With DFT (r2SCAN), we obtain for substitutional Se on the P site (SeP) (site 2 of 3) in Ga₂BP₃ in Cc (1 out of 18) (remark: doubtful) a substitution energy E_sub of 1.1 eV.
With DFT-PBEsol, we obtain for a neutral Zr monovacancy (VZr) in ZrTaC₂ in R3̄m (28-atom simulation cell) a D(E) averaged from about 0.4 eV below to about 0.4 eV above EF of 0.228 states/eV per atom.
Experimentally, bulk SiO2 (quartz, P3121) has a band gap of 9.0 eV (approximate). Calculations on the (0001) surface of alpha-quartz SiO2 in P3221 (5.5 Å film) with HSE06@PBE yield a calculated VBM–CBM gap of 5.4 eV.
Experimentally, ZrAg (P4/nmm) has a volume of 19.85 Å³/atom (diffraction). Calculations on B11 ZrAg in P4/nmm with PET-OMat-S (machine-learned potential) yield a cell volume per atom of 20 Å³ per atom.